Simulation summary

PBE predicts that ZrTaOs2Si2 (space group Pmn21) has a magnetic moment of 0.00 μB/atom. HSE06 predicts that bismuth oxyfluoride (BiOF) (space group F-43m) has a formation energy of -1.50 eV/atom. PBEsol predicts that ScZrTi2N5 (space group Cm) has a formation energy of -1.69 eV/atom. r2SCAN+rVV10 predicts that Cs2AuTaS4 (space group C2) has a formation energy of -1.19 eV/atom. PBE predicts that CrTiS2 (space group P-3m1) has a volume of 14.8 Å³/atom. PBE predicts that RuP3 (space group Im-3) has a magnetic moment of 0.00 μB/atom. r2SCAN+U predicts that Sr3Co2O7 (space group I4/mmm) has a volume of 12.4 Å³/atom. r²SCAN predicts that Na3MoS3 (space group C2/m) has a volume of 22.9 Å³/atom. r²SCAN predicts that MgBe2S4 (space group P21/c) has a calculated band gap of 3.09 eV. r2SCAN+U predicts that potassium manganate (K2MnO4) (space group Cmcm) has a volume of 17.6 Å³/atom. When K2MnO4 (Pnma) is measured, the volume is 16.65 Å³/atom (diffraction). r2SCAN+U gives La2CrVO6 (space group P21/c) a largest atomic moment of 2.37 μB, a magnetisation of 0.10 T and a lead of parallel spins over the best other order of -53 meV per magnetic atom. r²SCAN predicts that U2Sb (space group Pnma) has a volume of 25.2 Å³/atom. r2SCAN+U predicts that trivanadium heptoxide (V3O7) (space group Cc) has a formation energy of -2.31 eV/atom. When V3O7 (C2/c) is measured, the formation enthalpy is -2327.9 kJ/mol (298 K). DFT (r2SCAN) predicts that manganese dioxide (MnO2) (space group Pbcn) (start: r²SCAN) has a band gap of the r2SCAN run from which G0W0 starts of 0.92 eV. r²SCAN predicts that CdZn2InTe4 (space group R3m) has a magnetic moment of 0.00 μB/atom. spin-polarised G₀W₀@HSE06 (with PBE+U's spin-orbit coupling added) gives beta-manganese pyrovanadate a splitting of the conduction edge between the spins by G0W0 from HSE06 with spin-orbit coupling of 0.24 eV, a band gap by G0W0 from HSE06 with spin-orbit coupling of 2.64 eV and a margin from the conduction edge up to the lowest empty d level by G0W0 from HSE06 with spin-orbit coupling of 0.00 eV.